Crystal & Space group & System & measured & Functional & Remark & Result \\
\hline
TaAu2 & P6/mmm & - & - & r2SCAN meta-GGA & - & V/N 17 Å³ per atom \\
CuRbSe & Cmcm, #63 & - & - & r2SCAN meta-GGA & - & ε$_{∞}$ (r2SCAN) 4.24 \\
Y$_{2}$PBr$_{2}$ & P-3m1, #164 & - & - & rev-vdW-DF2 & - & calculated band gap 0.0 eV \\
TeS7 & Cm & - & - & HSE06 hybrid DFT & - & calculated band gap 3.0 eV \\
Bi$_{2}$Sn$_{2}$Na & R-3m, #166 & - & - & r2SCAN+rVV10 & - & magnetic moment per atom 0.0 μB per atom \\
K3VS4 & I-43m & - & - & r2SCAN+rVV10 & - & mass per unit volume 2.27 g/cm^3; energy relative to the most stable decomposition products 54 meV per atom; cohesive energy 3.84 eV atom⁻¹ \\
monoclinic TiLi$_{2}$O$_{3}$ & - & - & - & HSE06 hybrid DFT & - & calculated min. direct gap 4.96 eV \\
Ni2BeSi2 & P3m1 & - & - & r2SCAN meta-GGA & - & mass per unit volume 5.35 g/cm^3; cohesive energy 4.91 eV atom⁻¹; Fermi-level density of states 0.225 per eV per atom \\
CrLi$_{2}$F$_{5}$ & C2/m, #12 & - & - & r2SCAN+U & - & mass per unit volume 2.98 g/cm^3 \\
diaspore (AlO$_{2}$H) & Pnma, #62 & - & volume 7.37 Å³/atom (diffraction) & r2SCAN meta-GGA & - & V/N 7 Å³ per atom \\
ThSi$_{2}$ & P6/mmm, #191 & - & - & linear response in PBEsol & - & λ 0.38 \\
NaSb3O4I2 & Amm2 & - & - & r2SCAN meta-GGA & - & mass per unit volume 5.84 g/cm^3; energy relative to the most stable decomposition products 52 meV per atom; cohesive energy 3.49 eV atom⁻¹ \\
Be$_{2}$RbF$_{5}$ & C2, #5 & gap: HSE06, wavelength: 589, thickness: 500 & - & r2SCAN with independent particles and HSE06's gap, where absorption reaches 1 per μm & by direct transitions alone, 0.09 eV above the indirect gap & optical absorption edge taken at α = 1 μm⁻¹ 9.54 eV \\
Cs3SbSe4 & Cmc21 & - & - & r2SCAN+rVV10 & - & enthalpy of formation -1.1 eV atom⁻¹ \\
Li2SrGeO4 & I-42m & - & - & G0W0 with spin-orbit coupling & - & calculated band gap 7.2 eV \\
PtLi$_{2}$P & R3m, #160 & - & - & r2SCAN, from the optical spectrum & - & intraband plasma frequency 5.90 eV \\
TaV4Ru3 & Im-3m & - & - & r2SCAN+rVV10 & - & enthalpy of formation -0.3 eV atom⁻¹ \\
HfTl$_{2}$As$_{2}$O$_{6}$ & R-3m, #166 & - & - & HSE06 hybrid DFT & - & calculated min. direct gap 3.74 eV; mass per unit volume 7.09 g/cm^3 \\
AlFe$_{4}$ & R-3m, #166 & - & - & r2SCAN meta-GGA & - & V/N 12 Å³ per atom \\
wurtzite ZnTe & - & - & ZnTe (F-43m): electronic permittivity 7.3 (optical dielectric constant) & r2SCAN+rVV10 with independent particles and r2SCAN+rVV10's gap & - & ε$_{∞}$ (IPA) 7.94; spread in the absorption edge across light polarizations 0.11 eV \\
K2MgCl4 & I4/mmm & - & - & r2SCAN meta-GGA & - & calculated band gap 5.7 eV \\
Al$_{4}$IrGe & I4/mcm, #140 & - & - & r2SCAN meta-GGA & - & magnetic moment per atom 0.0 μB per atom \\
TlGe$_{3}$TeI$_{5}$ & P3m1, #156 & - & - & optB86b-vdW & - & enthalpy of formation -0.3 eV atom⁻¹ \\
WNbRbO$_{6}$ & P4$_{1}$, #76 & - & - & r2SCAN meta-GGA & - & enthalpy of formation -2.6 eV atom⁻¹ \\
OsP & Pnma, #62 & - & - & r2SCAN meta-GGA & - & mass per unit volume 13.06 g/cm^3; cohesive energy 5.99 eV atom⁻¹; Fermi-level density of states 0.133 per eV per atom \\
CuPd$_{2}$H$_{2}$ & I4/mmm, #139 & - & - & PBEsol with the coupling to phonons & - & Sommerfeld constant γ 3.09 mJ/(mol K²) \\
AlY$_{5}$Ge$_{2}$ & Cmcm, #63 & - & - & r2SCAN meta-GGA & - & √⟨v_F²⟩ 1.35 10⁵ m/s \\
BaK$_{4}$P$_{2}$ & R3m, #160 & - & - & r2SCAN+rVV10 & - & mass per unit volume 2.53 g/cm^3; energy relative to the most stable decomposition products 5 meV per atom; cohesive energy 2.45 eV atom⁻¹ \\
Ac$_{2}$SrTe$_{3}$ & Immm, #71 & - & - & r2SCAN+rVV10 & - & transparency bandwidth above the lowest plasmon energy 0.69 eV; hyperbolic bandwidth 0.00 eV; chroma C* 18; lightness L* 33; color coordinate a* 4; b* color value (+ yellow, − blue) -17 \\
Cs$_{2}$P$_{3}$ & Fmmm, #69 & - & - & r2SCAN meta-GGA & - & hole effective mass in the heaviest direction 1.975 mₑ; splitting between the top two valence bands at the VBM 0.82 eV; complexity factor N$_{v}$*K* for electrons 1.4 \\
TaBiSrBaO$_{6}$ & R3, #146 & - & - & HSE06 hybrid DFT & - & calculated band gap 3.8 eV \\
Hg$_{3}$SbF$_{6}$ & P-3m1, #164 & - & - & r2SCAN+rVV10 & - & enthalpy of formation -1.8 eV atom⁻¹ \\